First-principles data

1T-HfSe2 (space group P-3m1), -4.5% biaxial strain in the (0001) plane by MACE-MPA-0+D3(BJ) (machine-learned potential) -> volume 22 Å³ per atom
cubic BN by GW (G0W0@PBE) -> calculated band gap 6.1 eV [observed: band gap = 6.4 eV (cubic)]
Al₃Ga₂BN₆ (space group P3m1, No. 156) by PBE -> density 4.252 g/cm³, mean distance to the nearest neighbour 1.829 Å, lattice constant a 3.076 Å, lattice constant c 15.02 Å, mean distance from the Ga site to its 4 nearest neighbours 1.931 Å
Zr₂Cu (space group C2/m, No. 12), -3.6% biaxial strain in the (010) plane by EAM (force field) (remark: doubtful: it relaxed to a cell whose proportions differ from the given one's by over 8%) -> volume 19 Å³ per atom [observed: unstrained Zr2Cu (I4/mmm): volume = 19.33 Å³/atom (diffraction)]
InB₃N₂As₂ (space group P3m1, No. 156) by SCAN -> density of states within about 0.2 eV of the Fermi level 0.107 states/eV per atom
M'-TaYO₄, +2% uniaxial strain along [010], other dimensions held by PBEsol (remark: doubtful: the k-points may have missed a band edge, or a crossing of bands) -> mean electron mass 1.86 electron masses
ordered ZnSe₀.₅Te₀.₅ (space group C2/m, No. 12) by r2SCAN+rVV10 -> density of states within about 0.2 eV of the Fermi level 0.238 states/eV per atom
Ni₂SrGe₂ (space group I4/mmm, No. 139) by PET-OMat-S (machine-learned potential) -> volume 18 Å³ per atom
VMnB2 (space group Amm2) by PBE -> net moment 0.4 μB per atom
GeSi3C3Sn (space group P3m1), +1.5% biaxial strain in the (10-10) plane by GFN1-xTB (tight binding) -> density of states within about 0.2 eV of the Fermi level 0.133 states/eV per atom, energy relative to the unstrained cell 5.744 meV/atom, mean in-plane stress, positive in tension 4.358 GPa
Cu₂CoPt (space group R3m, No. 160) by LAK -> density of states within about 0.2 eV of the Fermi level 0.511 states/eV per atom, mean Fermi velocity 5.475 10⁵ m/s, spin polarisation near the Fermi level -42.55 %, largest spin moment on one atom 2.117 μB
TaSbO5 (space group I4mm), at 5 GPa by PBE (remark: doubtful) -> mean electron mass 1.21 electron masses
Au₅K (space group P6/mmm, No. 191) by PBEsol -> volume 21 Å³ per atom [observed: volume = 20.75 Å³/atom (diffraction)]
ordered NbAs₀.₅P₀.₅ (space group Imm2, No. 44), -1.5% biaxial strain in the (001) plane by LDA -> longest distance from P to its first shell of neighbours 2.510 Å, strain normal to the (001) plane 1.567 %
Nb₂O₅ (space group P2₁/m, No. 11), +2.4% uniaxial strain along [100], other dimensions held by optB88-vdW (remark: doubtful) -> mean electron mass 1.00 electron masses [observed: unstrained Nb2O5 (phase not stated): electron mass = 3 m_e (density-of-states)]
BiHgO₂ (space group P4mm, No. 99), at 2 GPa by r2SCAN -> density of states within about 0.2 eV of the Fermi level 1.003 states/eV per atom, mean Fermi velocity 1.611 10⁵ m/s